At the DFT (PBEsol) level, FeCo2NiPd (space group P-1, #2) (P-1 ordered phase, 80% dissimilar pairs) shows a formation energy from the elements of 0.04 eV atom⁻¹. According to r2SCAN meta-GGA, PtSbSe (space group P213, #198) has a formation energy from the elements of -0.48 eV atom⁻¹. According to MACE-MPA-0 (machine-learned potential), IrBiTe (space group Pmn21, #31) has a formation energy from the elements of -0.24 eV atom⁻¹. At the N12 level, Fe4CoAl5 (space group P4/mmm) shows a formation energy from the elements of -0.54 eV atom⁻¹. At the AM05 level, Cu2SiSe3 (space group Cm, #8) (Cm ordered phase, 50% dissimilar pairs) (remark: doubtful: it includes the strain energy of another functional's geometry) shows a formation energy from the elements of -0.09 eV atom⁻¹. According to r2SCAN meta-GGA, K2InBiCl6 (space group R3, #146) has a formation energy from the elements of -1.56 eV atom⁻¹. At the WC level, Zr2CrTi2Mn (space group Cmcm, #63) (remark: doubtful: it includes the strain energy of another functional's geometry) shows a formation energy from the elements of -0.06 eV atom⁻¹. According to r2SCAN+rVV10, MoPt3Te8 (space group C2/m) has a formation energy from the elements of -0.30 eV atom⁻¹. At the DFT (PBEsol) level, Ca2HgO3 (space group P-3m1) shows a formation energy from the elements of -2.14 eV atom⁻¹. According to r2SCAN meta-GGA, TiCrNb2C4 (space group C2/m, #12) (remark: doubtful: it includes the strain energy of another functional's geometry) has a formation energy from the elements of -0.58 eV atom⁻¹. At the MACE-MPA-0 (machine-learned potential) level, Fe2Mn (space group Immm) (remark: not the ground state) shows a formation energy from the elements of 0.05 eV atom⁻¹. According to vdW-DF3-opt2, ScSbSe3 (space group P21/m, #11) (remark: doubtful: it includes the strain energy of another functional's geometry) has a formation energy from the elements of -0.98 eV atom⁻¹. At the HSE06 hybrid DFT level, USb2 (space group P4/nmm, #129) (remark: doubtful: it includes the strain energy of another functional's geometry) shows a formation energy from the elements of -0.72 eV atom⁻¹. As measured, it has a formation enthalpy of -175.7 kJ/mol (298.15 K, National Bureau of Standards evaluation of thermochemical data). According to HSE06 hybrid DFT, AgLi2IrH6 (space group P-3m1, #164) has a formation energy from the elements of -0.36 eV atom⁻¹. At the HSE06 hybrid DFT level, CsNaPo (space group P4/nmm, #129) shows a formation energy from the elements of -1.04 eV atom⁻¹. According to PET-MAD-S 1.6 (machine-learned potential), GeSbF5 (space group P1) (remark: doubtful: it includes the strain energy of another functional's geometry) has a formation energy from the elements of -2.32 eV atom⁻¹.